Computed values

AM05 predicts that a (1 1 0) slab of HfZr₂Zn₃ [P4/mmm, no. 123] (7.0 Å slab) has a DOS within ~0.2 eV of EF of 1.169 states/eV per atom.
vdW-DF predicts that a neutral In vacancy (site 5 of 5) in In5GaP4Sb2 [P3m1] (36-atom cell) (remark: doubtful: the moment doesn't fit the electron count, so bands are partly filled on this k-mesh) has a net spin magnetization integrated over the cell of 0.544 Bohr magnetons and a largest atomic spin magnetic moment of 0.235 Bohr magnetons.
Measurements on Gd2Ti2O7 (Fd-3m) find an ordered moment of 1.9 μB (pyrochlore, for Gd, 0.25 K, less ordered Gd sublattice (1/4 of sites), 4-k model, neutron diffraction). PBEsol predicts that pyrochlore gadolinium titanate has a largest atomic spin magnetic moment of 6.745 Bohr magnetons.
r2SCAN gives a (112̄0) slab of cadmium(II) sulfide [R3m, no. 160] (4.1 Å slab) a specific surface energy of 0.39 J m-2.
r2SCAN gives the (100) surface of Mg2Y2Cu [Ibam] (12.7 Å film) a DOS within ~0.2 eV of EF of 0.879 states/eV per atom.
r2SCAN+D4 predicts that cesium magnesium iodide [P6₃/mmc, no. 194] (remark: doubtful: it includes the strain energy of another functional's geometry) has a formation energy from the elements of -1.68 eV/atom.
HSEsol predicts that a (1 1 0) slab of Mg₂Cr₂O₇ [C2/m, no. 12] (9.9 Å slab) has a magnetic moment per atom of 0.18 μ_B/atom.
r2SCAN gives a (112̄0) slab of SrNiCu₂ [R3̄m, no. 166] (4.1 Å slab) a mean nearest-neighbour (NN) spacing of 2.465 Å, a film thickness measured between the outermost atomic centers of 2.109 Å and a minimum interatomic distance of 2.295 Å.
PET-OMat-S+D3(BJ) (machine-learned potential) predicts that BaLaCuS₃ [Cmcm, no. 63] has a volume of 24.3 Å^3/atom.
LDA gives a (1 0 0) slab of CaZn₃Al [I4mm, no. 107] (8.3 Å slab) a work function of 3.97 eV.
PBEsol predicts that a neutral Sr vacancy (next to 4 Rh and 4 Si) in Sr2Rh2GeSi [P4mm] (24-atom cell, from the pure elements) has a formation enthalpy of 2.56 eV.
PET-OMat-S (machine-learned potential) gives Hf₂CuIn [I4/mmm, no. 139] a c44 of 70.39 GPa, a ν_VRH of 0.305, a longitudinal sound velocity vl (polycrystalline) of 3.837 km/s, a polycrystalline transverse sound velocity of 2.033 km/s and a Debye temperature (elastic) of 252.7 K.
r2SCAN gives a (0 1 0) slab of Zr₆C₂O [Pnnm, no. 58] (11.3 Å slab) a mean nearest-neighbour (NN) spacing of 2.246 Å, a film thickness measured between the outermost atomic centers of 10.13 Å and a minimum interatomic distance of 2.157 Å.
HSE06 gives Cd4SnS3Te2 [Cm] a DOS within ~0.4 eV of EF of 0.119 states/eV per atom.
HISS predicts that a calcium substitutional on vanadium in A15 V₃Pd (8.33% Ca substitution) has a DOS within ~0.4 eV of EF of 0.549 states/eV per atom.
MACE-MPA-0 (machine-learned potential) predicts that a gold substitutional on platinum in K₃PtH₅ [P4/mbm, no. 127] (1-in-4 replacement) has a substitution energy of 1.53 eV.
Experiment gives undoped Cu3V2O8 (P-1) a band gap of 2.18 eV (powder, diffuse reflectance). HSE06 predicts that a chromium substitutional on copper (4-fold site) in alpha-copper(II) orthovanadate (1-in-6 replacement) (remark: doubtful) has a calculated largest spacing between adjacent energy levels near the Fermi level of 2.153 eV.
HSE03 gives Pt substituting for Rh (next to 6 Lu and 3 Sn) in LuRhSn [P31m] (1 in 9) a DOS within ~0.4 eV of EF of 0.418 states/eV per atom.
r2SCAN predicts that a neutral F vacancy (site 2 of 3) in BaSn2F5I [Pmma] (36-atom cell) has a max. displacement of host atoms of 0.254 Å.
r2SCAN predicts that a zirconium substitutional on scandium in scandium monotelluride [P6₃/mmc, no. 194] (1-in-16 replacement) has a lattice parameter a of 4.122 Å, a lattice parameter c of 13.78 Å, a ⟨dNN⟩ (dopant site, 6-fold coordination) of 2.978 Å and a lattice volume change on a per-atom basis of -0.154 %.
HSE06 gives AuSbTe [C2/c, no. 15] a calculated largest spacing between adjacent energy levels near the Fermi level of 0.791 eV and a calculated electronic gap between occupied and empty levels of 0.791 eV.
r2SCAN predicts that a bismuth substitutional on tin in Sr₅Pd₂Sn [Fmmm, no. 69] (1-in-4 replacement) has a DOS within ~0.4 eV of EF of 0.587 states/eV per atom.
PBEsol gives a (1 0 0) slab of CaRhSi [P4/nmm, no. 129] (4.1 Å slab) a DOS within ~0.2 eV of EF of 0.914 states/eV per atom.
PET-MAD-S 1.6 (machine-learned potential) predicts that Hf6N5 [C2/m] has a formation energy from the elements of -1.78 eV/atom.